Simulation summary

Task: estimate the PBEsol result for cubic FeV4S8 (F-43m).
Answer: density of states within about 0.4 eV of the Fermi level 0.907 states/eV per atom, spin polarisation near the Fermi level -28.09 % and largest spin moment on one atom 3.066 μB

Q: What does WC give for CrMo3N4 (P63mc) (at 5 GPa)?
A: The density of states within about 0.4 eV of the Fermi level is 0.462 states/eV per atom.

Q: What does PBE give for monoclinic Al6S7 (P21/m) (at 6 GPa)?
A: The density of states within about 0.4 eV of the Fermi level is 0.110 states/eV per atom.

Task: estimate the WC result for orthorhombic TiNiSi (Pnma).
Answer: density of states within about 0.4 eV of the Fermi level 0.530 states/eV per atom

Q: What does r2SCAN give for hexagonal Fe7Si4 (P-6m2) (on the lattice of Fe7Ge4)?
A: The density of states within about 0.4 eV of the Fermi level is 0.597 states/eV per atom, the spin polarisation near the Fermi level is -43.31 % and the largest spin moment on one atom is 2.842 μB.

Q: What does PBE give for TeMoO6 (P21/m) (on the lattice of WMoO6) (remark: doubtful)?
A: The density of states within about 0.4 eV of the Fermi level is 0.177 states/eV per atom.

Q: What does LDA give for monoclinic Ge2BiIn3Te8 (Pm)?
A: The density of states within about 0.4 eV of the Fermi level is 0.573 states/eV per atom.

Task: estimate the PBE result for InLi7O4 (Pmmm).
Answer: density of states within about 0.4 eV of the Fermi level 0.230 states/eV per atom

Task: estimate the PBE+D3(BJ) result for hexagonal W2NbTaS4Se4 (P-6m2) (+1.6% biaxial strain in the (0001) plane).
Answer: density of states within about 0.4 eV of the Fermi level 0.413 states/eV per atom, energy relative to the unstrained cell 7.205 meV/atom and mean in-plane stress, positive in tension 3.707 GPa

Task: estimate the PBE result for monoclinic Ni2CoFe3 (C2/m) (+1% biaxial strain in the (001) plane).
Answer: density of states within about 0.4 eV of the Fermi level 0.952 states/eV per atom, spin polarisation near the Fermi level -44.12 %, largest spin moment on one atom 2.664 μB, energy relative to the unstrained cell 1.750 meV/atom and mean in-plane stress, positive in tension 2.292 GPa

Task: estimate the r2SCAN result for orthorhombic Ni2RuTiSi8 (Cmmm) (at 16 GPa).
Answer: density of states within about 0.4 eV of the Fermi level 0.249 states/eV per atom

Q: What does PBE give for WVO4 (Cmmm)?
A: The density of states within about 0.4 eV of the Fermi level is 0.532 states/eV per atom and the largest spin moment on one atom is 0.989 μB.

Q: What does LDA give for trigonal Pb2Si6C7Ge (P3m1) (-1.2% biaxial strain in the (0001) plane)?
A: The density of states within about 0.4 eV of the Fermi level is 0.122 states/eV per atom, the energy relative to the unstrained cell is 4.888 meV/atom and the mean in-plane stress, positive in tension is -4.943 GPa.

Task: estimate the TPSS result for monoclinic VTiO4 (P21/c) (-0.5% biaxial strain in the (001) plane).
Answer: density of states within about 0.4 eV of the Fermi level 0.345 states/eV per atom, spin polarisation near the Fermi level 97.07 % and largest spin moment on one atom 0.959 μB

Task: estimate the vdW-DF2 result for Au5Cu3Sn8 (P2/m) (+1% uniaxial strain along [001]).
Answer: density of states within about 0.4 eV of the Fermi level 0.449 states/eV per atom

Task: estimate the PBEsol result for hexagonal Sn6Mn6Mg (P6/mmm).
Answer: density of states within about 0.4 eV of the Fermi level 0.610 states/eV per atom, spin polarisation near the Fermi level -29.24 % and largest spin moment on one atom 2.291 μB
Experiment gives it an ordered moment of 2.32 μB (powder, for Mn, 2 K, neutron diffraction).

Task: estimate the PBEsol result for trigonal ordered Si1.5Ge0.5C (P3m1) (at 15 GPa).
Answer: density of states within about 0.4 eV of the Fermi level 0.163 states/eV per atom

Q: What does PBE+D3(BJ) give for orthorhombic ReMo2WS8 (Pmm2) (+2% uniaxial strain along [100])?
A: The density of states within about 0.4 eV of the Fermi level is 0.252 states/eV per atom.

Q: What does LAK give for orthorhombic TiNb2HfO8 (Cmm2) (+3% uniaxial strain along [001], other dimensions held) (remark: doubtful)?
A: The density of states within about 0.4 eV of the Fermi level is 0.578 states/eV per atom.

Task: estimate the LDA result for trigonal Cr3Mo4TiN8 (P3m1).
Answer: density of states within about 0.4 eV of the Fermi level 0.564 states/eV per atom

Q: What does rev-vdW-DF2 give for trigonal SbBAs2 (P3m1)?
A: The density of states within about 0.4 eV of the Fermi level is 0.290 states/eV per atom.

Q: What does PBE give for monoclinic Ni2PtCoSi4 (P21/m) (-1.6% biaxial strain in the (001) plane)?
A: The density of states within about 0.4 eV of the Fermi level is 0.313 states/eV per atom, the energy relative to the unstrained cell is 6.571 meV/atom and the mean in-plane stress, positive in tension is -5.168 GPa.

Task: estimate the r2SCAN result for orthorhombic W2C (Pbcn).
Answer: density of states within about 0.4 eV of the Fermi level 0.456 states/eV per atom

Q: What does WC give for FeCl2 (C2/m) (+1.5% uniaxial strain along [010], other dimensions held) (remark: not the ground state; doubtful)?
A: The density of states within about 0.4 eV of the Fermi level is 0.920 states/eV per atom.

Task: estimate the r²SCAN+rVV10 result for W3VS8 (Pmm2) (+2.4% shear strain between [001] and [100]).
Answer: density of states within about 0.4 eV of the Fermi level 0.222 states/eV per atom

Task: estimate the PBEsol result for CaCl2-type VO2 (Pnnm).
Answer: density of states within about 0.4 eV of the Fermi level 0.557 states/eV per atom, spin polarisation near the Fermi level 78.12 % and largest spin moment on one atom 1.016 μB

Q: What does PBE give for monoclinic Sn2Au3Pd (C2/m) (-0.75% biaxial strain in the (001) plane)?
A: The density of states within about 0.4 eV of the Fermi level is 0.389 states/eV per atom, the energy relative to the unstrained cell is 0.385 meV/atom and the mean in-plane stress, positive in tension is -0.442 GPa.

Task: estimate the PBE result for tetragonal Al3Ag3N2F6 (P-4m2) (at 8 GPa).
Answer: density of states within about 0.4 eV of the Fermi level 0.174 states/eV per atom

Q: What does SCAN give for orthorhombic HgInO (Cmme) (at 9 GPa)?
A: The density of states within about 0.4 eV of the Fermi level is 0.316 states/eV per atom.

Q: What does PBE give for trigonal CuZn4MgO6 (P3m1)?
A: The density of states within about 0.4 eV of the Fermi level is 0.243 states/eV per atom, the spin polarisation near the Fermi level is -32.78 % and the largest spin moment on one atom is 0.310 μB.

Task: estimate the r²SCAN+D3(BJ) result for trigonal Bi2Y2NCl (P3m1).
Answer: density of states within about 0.4 eV of the Fermi level 0.514 states/eV per atom

Task: estimate the SCAN result for Co8Ge5Si3 (R3).
Answer: density of states within about 0.4 eV of the Fermi level 0.437 states/eV per atom